Simulation summary

Compound, Space group, System, experiment, Theory, Remark, Result
magnesium dititanate, "C2/c, No. 15", -, MgTi2O5 (Cmcm): volume = 11.37 Å³/atom (diffraction), r2SCAN meta-GGA, -, atomic volume 10 A^3/atom
SeO2, P41212, -, -, HSE06 hybrid DFT, -, calculated min. direct gap 3.88 eV; calculated fundamental gap including spin–orbit effects 3.85 eV
CaAlB3O7, Cmme, -, -, r2SCAN meta-GGA, -, "aa component of the lattice thermal conductivity tensor at 300 K (BTE with r2SCAN force constants) 8.86 W/m·K; lattice thermal cond. κ_latt ∥ b (T = 300 K, r2SCAN, Boltzmann eq.) 10.96 W/m·K; c-axis κ_lat at 300 K from first-principles Boltzmann transport (r²SCAN) 10.46 W/m·K; thermal-conductivity-weighted median phonon mean free path at 300 K from r2SCAN BTE calculations 21.7 nm; isotropic average of the lattice thermal conductivity tensor at 300 K without isotopic disorder (phonon Boltzmann equation, r2SCAN meta-GGA) 10.24 W/m·K; four-phonon scattering fraction for heat-carrying modes at 300 K from the Boltzmann transport equation with r2SCAN 11.1 %"
Ge3Sb4Te3, "R3m, No. 160", (0001) slab, -, r²SCAN+rVV10, -, surface energy per unit area 0.2 J m⁻²
Sn4GaRu2Re, "P-4n2, No. 118", -, -, r2SCAN meta-GGA, -, atomic volume 18 A^3/atom
Ta3YS6, "P6322, No. 182", -, -, r²SCAN+rVV10, -, atomic volume 20 A^3/atom
LiMnAlF6, P321, temperature: 300, -, "Boltzmann equation in PET-OMat, on a structure that the potential relaxed and DFT didn't", without scattering by spins, bb component of the lattice thermal conductivity tensor at 300 K (BTE with MLIP force constants) 2.48 W/m·K; phonon thermal conductivity along the c axis at 300 K from the BTE with an ML potential 2.79 W/m·K
calcium titanium oxide, "R-3, No. 148", -, "CaTiO3 (Pnma): refractive index = 2.35 (at 589 nm); CaTiO3 (perovskite, orthorhombic, Pnma): size of the birefringence = 0.002 (single crystal, at 589 nm)", "HSE06, on the structure from r²SCAN, of the electrons alone, at long wavelengths", -, birefringence Δn calculated with HSE06 0.198; HSE06 refractive index 2.015
beta-platinum(IV) oxide, -, "temperature: 600, doping: 21", -, a constant relaxation time in r²SCAN with spin-orbit coupling, -, "n-type Seebeck coefficient S (CRTA, n = 10²¹ cm⁻³, T = 600 K) -238 uV/K; Seebeck coefficient at 600 K and a hole concentration of 10²¹ cm⁻³ in the constant relaxation time approximation 226 uV/K"
Nb3TaMgLi2O8, "R-3m, No. 166", -, -, HSE06 hybrid DFT, -, magnetization M 0.0 μB per atom
β-arsenic(III) telluride, "R-3m, No. 166", -, As2Te3 (C2/m): volume = 28.25 Å³/atom (diffraction), rev-vdW-DF2, -, atomic volume 28 A^3/atom
Bi3YPbSi3O13, "P63, No. 173", -, -, r2SCAN meta-GGA, -, magnetization M 0.0 μB per atom
AgCu7, "Fm-3m, No. 225", -, -, r2SCAN meta-GGA, -, spectral width of the hyperbolic region 0.00 eV; smallest eigenvalue of the plasma frequency tensor 8.69 eV; ratio of the second-largest to the largest principal plasma energy 1; reflectance difference between polarizations at 633 nm 0 points
Sr4YN3, R-3m, spin-orbit: if heavy, -, "phonons alone in r²SCAN, at 300 K", -, "r2SCAN electron-phonon resistivity at 300 K, SOC-corrected where applicable 6.94 μΩ-cm; r2SCAN electron mean free path at 300 K, including any spin-orbit correction 64.4 nm"
Al2SiSeS4, "Imm2, No. 44", -, -, r2SCAN meta-GGA, -, density 2.63 g/cc; decomposition energy (negative if stable) 35 meV atom⁻¹; cohesive energy E_c 4.26 eV per atom
CAsOF7, "P21/m, No. 11", -, -, rev-vdW-DF2, -, atomic volume 14 A^3/atom